Calculated properties

When rhombohedral Eu₃SnZnTe₅ [R3m] (+1.5% biaxial strain in the (0001) plane) is calculated with PBEsol, the largest local spin magnetic moment μ_spin is 6.856 μ_B, the E_strain is 2.276 meV/atom and the ⟨σ∥⟩ (tension positive) is 0.802 GPa.

We ran PBEsol on tetragonal GdVO₄ [I4₁/amd] (+0.5% uniaxial strain along [110]) and found that its largest local spin magnetic moment μ_spin is 6.784 μ_B, its E_strain is 0.045 meV/atom and its uniaxial stress (+ tensile, − compressive) is 0.243 GPa.

We ran PBEsol on Sr2CoZnO2S2 [P3m1] and found that its largest local spin magnetic moment μ_spin is 2.240 μ_B.

We ran PBEsol on tetragonal Rb₃MnO₄ [I-42m] (on the lattice of K3MnO4) and found that its largest local spin magnetic moment μ_spin is 1.568 μ_B.

We ran PBEsol+SOC on Li4IrO4 [I4/m] (remark: not the ground state) and found that its largest local spin magnetic moment μ_spin is 1.497 μ_B and its largest single-atom μ_orb (magnitude) is 0.088 μ_B.

When monoclinic CsK₂Cr₃Te₆ [C2/m] (spins ferromagnetic) is calculated with PBEsol+SOC, the largest local spin magnetic moment μ_spin is 3.146 μ_B and the largest single-atom μ_orb (magnitude) is 0.023 μ_B.

We ran mBEEF on rhombohedral VPt₂S₆ [R-3] (spins alternating (10-11) planes) and found that its largest local spin magnetic moment μ_spin is 1.302 μ_B.

We ran HSE06 on tetragonal EuFCl [P4/nmm] and found that its largest local spin magnetic moment μ_spin is 6.725 μ_B.

We ran PBEsol on rhombohedral LaCrSe₃ [R-3] and found that its largest local spin magnetic moment μ_spin is 2.797 μ_B.

When orthorhombic CuTiO₃ [Pnma] is calculated with r2SCAN, the largest local spin magnetic moment μ_spin is 0.642 μ_B.

We ran r2SCAN on monoclinic MgVF₆ [C2/m] (-2% biaxial strain in the (100) plane) and found that its largest local spin magnetic moment μ_spin is 0.842 μ_B, its E_strain is 3.303 meV/atom and its ⟨σ∥⟩ (tension positive) is -2.119 GPa.

We ran HSEsol on cubic MoBr₃ [Pm-3m] (remark: not the ground state; doubtful: the result may owe much to the strain of another method's geometry) and found that its largest local spin magnetic moment μ_spin is 2.419 μ_B.

When triclinic C₃₆H₂₂Br₃N₁₀ [P-1] (at 0.5 GPa) is calculated with LDA, the largest local spin magnetic moment μ_spin is 0.008 μ_B.

We ran PBEsol on PbVF6 [R-3] (remark: doubtful) and found that its largest local spin magnetic moment μ_spin is 0.774 μ_B.

When monoclinic Gd₂TaNbO₈ [P2] is calculated with PBEsol, the largest local spin magnetic moment μ_spin is 6.784 μ_B and the optical transition energy (median) is 7.928 eV.

We ran PBEsol on monoclinic PdFe₂Te₄ [C2/m] (spins up-down-up-down) and found that its largest local spin magnetic moment μ_spin is 1.025 μ_B.

When tetragonal AgNi₂VS₄ [P-42m] (+2% biaxial strain in the (001) plane, other dimensions held) is calculated with HSE06, the largest local spin magnetic moment μ_spin is 0.907 μ_B.

When CrN [I4/mmm] (+2% biaxial strain in the (110) plane) is calculated with HSE06, the largest local spin magnetic moment μ_spin is 2.756 μ_B. When unstrained CrN (NaCl type) is measured, the ordered moment is 2.4 μB (for Cr, low temperature, neutron diffraction).

We ran HSE06 on hexagonal Mn₃N [P6₃22] (+1.6% biaxial strain in the (10-10) plane) and found that its largest local spin magnetic moment μ_spin is 3.490 μ_B.

We ran N12 on hexagonal NpCl₃ [P6₃/m] and found that its largest local spin magnetic moment μ_spin is 3.943 μ_B.

We ran HSE06 on hexagonal Ba₃Mn₂O₃S₄ [P6₃] and found that its largest local spin magnetic moment μ_spin is 4.085 μ_B.

When monoclinic Pt₂FeNi₂Si₂ [C2/m] (spins up-up-down) is calculated with LDA (VWN), the largest local spin magnetic moment μ_spin is 1.647 μ_B.

We ran LDA+U on triclinic CoGa₂SSe₃ [P1] (remark: not the ground state) and found that its largest local spin magnetic moment μ_spin is 2.559 μ_B.

When rhombohedral NiAg₂Mn₂O₆ [R3] (at 6 GPa) is calculated with r2SCAN, the largest local spin magnetic moment μ_spin is 2.821 μ_B.

When tetragonal Ba₂CuSi₂O₇ [P-42₁m] (at 2 GPa) is calculated with PBEsol, the largest local spin magnetic moment μ_spin is 0.616 μ_B.

We ran r2SCAN on monoclinic LiCrO₂ [C2/m] and found that its largest local spin magnetic moment μ_spin is 2.774 μ_B. Measurements on LiCrO2 (R-3m) find an ordered moment of 2.68 μB (for Cr, neutron diffraction).

We ran CAM-B3LYP on trigonal Ca₂MnI₆ [P-31m] (at 0.5 GPa) and found that its largest local spin magnetic moment μ_spin is 4.535 μ_B.

When cubic NaPrRuH₆ [F-43m] is calculated with HSEsol, the largest local spin magnetic moment μ_spin is 1.906 μ_B.

We ran OFR2 on hexagonal RbTiBr₃ [P6₃/mmc] (-2.4% biaxial strain in the (11-20) plane, other dimensions held) (remark: doubtful: the k-mesh, or the interpolation on it, may be too coarse) and found that its largest local spin magnetic moment μ_spin is 1.067 μ_B.

When orthorhombic CaCo₂O₃ [Cmmm] is calculated with HSE06 (remark: doubtful: the run may have ended in a false, metastable or unconverged electronic or spin state), the largest local spin magnetic moment μ_spin is 1.874 μ_B.

When Co4P6N12S [I-43m] is calculated with PBEsol (remark: not the ground state), the largest local spin magnetic moment μ_spin is 2.278 μ_B.

When C6H18Cr2N12 [R-3] (+1.6% uniaxial strain along [1-100]) is calculated with HSE06, the largest local spin magnetic moment μ_spin is 2.732 μ_B.